Compound, Symmetry, Case, observed, Theory, Result
AgAlTe₂ (silver aluminium telluride), "I-42d, tetragonal", -, band gap 2.35 eV (chalcopyrite), an optimally tuned hybrid with spin-orbit coupling, computed bandgap 2.30 eV
YSbSe3, P21/m, -, -, r2SCAN+D4, computed direct band gap 1.48 eV
Ta₂Fe₃Ge, "P6₃/mmc, hexagonal", -, -, r2SCAN+rVV10, net magnetization 0.00 μ_B/atom
In4S3, Pnnm, -, -, hybrid DFT (HSE06), computed bandgap 1.03 eV
MgIn₂Te₄ (magnesium indium telluride), "I-4, tetragonal", -, -, G₀W₀@r2SCAN (with r2SCAN's spin-orbit coupling added), computed minimum direct band gap (G0W0+SOC) 2.10 eV; computed energy of the minimum direct gap above Eg in G₀W₀ with SO coupling 0.00 eV
Ca24Ru5ReO36, P-3, -, -, DFT (r2SCAN), enthalpy of formation -2.70 eV atom⁻¹
CdSc₂S₄, "Fd-3m, cubic", -, -, r2SCAN+rVV10, V/N 22.1 A^3/atom
ordered Mg₀.₅Zn₀.₅O, "P3m1, trigonal", -, -, r2SCAN+rVV10, crystallographic density Dx 4.31 g/cc; energy relative to the most stable decomposition products 65 meV atom⁻¹; energy of cohesion 4.58 eV atom⁻¹
CaAg₂Te₂, "P-3m1, trigonal", -, -, HSEsol, enthalpy of formation -0.83 eV atom⁻¹
InCrO3, R3c, -, "InCrO3 (Pnma): ordered moment 2.5 μB (for Cr, at 1.5 K, by neutron diffraction, on a polycrystal)", r2SCAN+rVV10, maximum local magnetic moment 2.41 μB; magnetisation μ0M 0.00 T; energy gain of the FM state over the most stable alternative spin configuration -2 meV per magnetic atom
RuRh7, Fm-3m, -, -, DFT (r2SCAN), modulus of elasticity in shear 170 GPa; Young's modulus E 426 GPa
orthorhombic BeSiN2, Pna21, -, -, SCAN, net magnetization 0.00 μ_B/atom
SO3, P21/c, -, density 2.42 g/cm³ (asbestos-like form); SO3 (phase not stated): cohesive energy 3.8369 eV per atom (enthalpy of atomisation at 298 K), r2SCAN+rVV10, crystallographic density Dx 2.62 g/cc; energy relative to the most stable decomposition products -205 meV atom⁻¹; energy of cohesion 4.07 eV atom⁻¹
PdGe₂(010), "Pnnm, orthorhombic", -, -, DFT (r2SCAN), surface formation energy 0.91 J m-2
Rh4GaGe3, R3, (11-23) surface, -, DFT (r2SCAN), surface formation energy 1.40 J m-2
Sc₃Bi₂P, "P-3m1, trigonal", -, -, DFT (r2SCAN), enthalpy of formation -1.08 eV atom⁻¹